Calculated properties

Formula & Symmetry & Case & Method & Remark & Result & expt. \\
\hline
zinc blende cuprous bromide & - & - & GFN1-xTB (tight binding) & - & harmonic average of the effective mass of holes over crystal directions 2.064 m_0 & hole mass 1.4 m_e (weighted average) \\
triclinic Li$_2$BiAsF$_{12}$ & P$\bar{1}$, no. 2 & - & SevenNet-l3i5 (machine-learned potential) & - & bulk modulus B$_0$ 16 GPa & - \\
orthorhombic PbCaTi$_2$O$_6$ & Pmm2, no. 25 & - & MACE-MPA-0 (machine-learned potential) & doubtful: it relaxed to a cell whose proportions differ from the given one's by over 8% & bulk modulus B$_0$ 78 GPa & - \\
Au4GaAl7 & R3m & - & r2SCAN meta-GGA & - & average DOS within approximately ±0.4 eV of the Fermi level 0.281 states/eV per atom & - \\
In3P2As & Cm & Cm order with 39% unlike pairs & HSE06@PBE & - & calculated band gap E$_g$ 0.91 eV & - \\
hexagonal Ta$_3$SnS$_6$ & P6$_3$/mcm, no. 193 & -2.4% (11$\bar{2}$0) biaxial strain & DFT (PBE) & doubtful & average DOS within approximately ±0.4 eV of the Fermi level 0.247 states/eV per atom & - \\
rhombohedral V$_2$CO & R$\bar{3}$m, no. 166 & (0001) plane strained biaxially by -4.5%, remaining dimensions unchanged & LAK & - & average DOS within approximately ±0.2 eV of the Fermi level 0.474 states/eV per atom; mean Fermi velocity ⟨v$_F$⟩ 4.415 10⁵ m/s & - \\
monoclinic ordered In$_{0.75}$Ga$_{0.125}$Al$_{0.125}$N & Pm, no. 6 & -1.5% (001) biaxial strain & SevenNet-l3i5+D3(BJ) (machine-learned potential) & - & E$_{strain}$ 5.595 meV/atom; average in-plane normal stress (+ tensile, − compressive) -4.197 GPa & - \\
monoclinic HfSnGe$_3$SiN$_8$ & Pm, no. 6 & - & DFT (PBEsol) & doubtful: it includes the strain energy of another functional's geometry & formation energy from the elements -0.44 eV/atom & - \\
rhombohedral ordered In$_{0.5}$Ga$_{1.5}$O$_3$ & R32, no. 155 & - & DFT (PBE) & - & calculated band gap E$_g$ 1.92 eV & In0.5Ga1.5O3 (alloy, monoclinic beta-Ga2O3 type (dominant), C2/m): band gap 4.55 eV (film) \\
trigonal AgCuSnBi & P3m1, no. 156 & - & PET-OMat-S (machine-learned potential) & - & bulk modulus B$_0$ 55 GPa & - \\
InGa3N4 & Amm2 & -1.5% biaxial strain in the (010) plane & DFT (PBE) & - & calculated smallest direct gap 0.673 eV & InGa3N4 (alloy, P63mc): band gap 2.55 eV (film, 105 nm, 295 K, optical transmission) \\
rhombohedral tin monotelluride & R$\bar{3}$m, no. 166 & constrained to the GeTe lattice & LAK & - & mean Fermi velocity ⟨v$_F$⟩ 6.936 10⁵ m/s & - \\
orthorhombic ordered Ba$_{0.5}$Sr$_{0.5}$ZrO$_3$ & Amm2, no. 38 & - & rigid-ion Morse (force field) & doubtful & Voigt–Reuss–Hill shear modulus 101.6 GPa; VRH-averaged elastic modulus E 256.8 GPa; polycrystalline Poisson's ratio ν (Hill average) 0.263; isotropic aggregate V$_P$ 7.427 km s⁻¹; polycrystalline transverse sound velocity 4.210 km s⁻¹; Debye characteristic temperature from elastic data 570.6 K & - \\
orthorhombic HfP$_2$S$_6$ & Fdd2, no. 43 & - & HSE06 hybrid DFT & - & calculated smallest direct gap 3.340 eV & - \\
cubic Sc$_3$BBi & Pm$\bar{3}$m, no. 221 & - & PET-OMat-S (machine-learned potential) & - & Voigt–Reuss–Hill shear modulus 62.31 GPa; VRH-averaged elastic modulus E 147.4 GPa; C11 182.6 GPa; C12 25.01 GPa; C44 53.23 GPa; polycrystalline Poisson's ratio ν (Hill average) 0.183 & - \\